r2SCAN gives W9Ru2PtC8 [P-6m2] a volume of 11.3 Å³/atom.
r2SCAN+rVV10 predicts that Pb₂₆BeS₂₇ [R3m, no. 160] (spin-restricted) has a volume of 26.2 Å³/atom.
r2SCAN+rVV10 gives AlIrCl₆ [P2/c, no. 13] a volume of 22.1 Å³/atom.
r2SCAN+U predicts that Ca₃₃Mn₄GeO₃₈ [R3, no. 146] has a volume of 13.5 Å³/atom.
r2SCAN gives Bi₂Mg₆O₉ [P3̄, no. 147] a volume of 13.7 Å³/atom.
r2SCANh gives Mg3MoN4 [Pmn21] a volume of 12.7 Å³/atom.
optB86b-vdW predicts that MgZnTe₂ [P3m1, no. 156] has a volume of 30.7 Å³/atom.
r2SCAN gives CsLa₁₂Zn₆Ge₅AsO₁₃ [P2₁/m, no. 11] a volume of 19.8 Å³/atom.
r2SCAN predicts that RbCa3FeTa3O13 [P21] has a volume of 13.2 Å³/atom.
HSE06 predicts that Ba₄AgCu₃S₄F₄ [P4̄2m, no. 111] has a volume of 19.8 Å³/atom.
r2SCAN predicts that MnCoNiGe [F4̄3m, no. 216] has a volume of 12.1 Å³/atom.
HSE06 predicts that Ca₉Y₂O₁₂ [P3̄m1, no. 164] has a volume of 14.5 Å³/atom.
r2SCAN+rVV10 predicts that NaLiSiB3 [R-3m] has a volume of 13.0 Å³/atom.
r2SCAN+rVV10 predicts that C15 LaRu₂ [Fd3̄m, no. 227] has a volume of 18.7 Å³/atom. Measurements on it find a volume of 19.05 Å³/atom (diffraction).
r2SCAN gives Li₂Ba₃Cu₂MgGe₂SiS₁₂ [P1, no. 1] a volume of 23.4 Å³/atom.
r2SCAN gives CaZrSb2 [P-3m1] a volume of 28.9 Å³/atom.
r2SCAN gives TaNb₂B₄ [Immm, no. 71] a volume of 10.4 Å³/atom.
r2SCAN+U+rVV10 gives NiVTcO₇ [P3̄, no. 147] a volume of 12.1 Å³/atom.
r2SCAN+rVV10 gives BiSc₂SbO₈ [Cm, no. 8] a volume of 12.3 Å³/atom.
PBE0 predicts that Ba₂₃Sr₆CuO₃₀ [P1, no. 1] has a volume of 20.3 Å³/atom.
r2SCANh predicts that Sr₁₆Ca₇NiTiW₇O₄₈ [P1, no. 1] has a volume of 13.6 Å³/atom.
r2SCAN+rVV10 predicts that CsSbSe₃ [P2₁, no. 4] has a volume of 35.2 Å³/atom.
r2SCAN predicts that CoRu₃As₈ [P2/m, no. 10] has a volume of 16.5 Å³/atom.
HSE06+D3 predicts that LiCuZnGeS₄ [I4̄, no. 82] has a volume of 18.4 Å³/atom.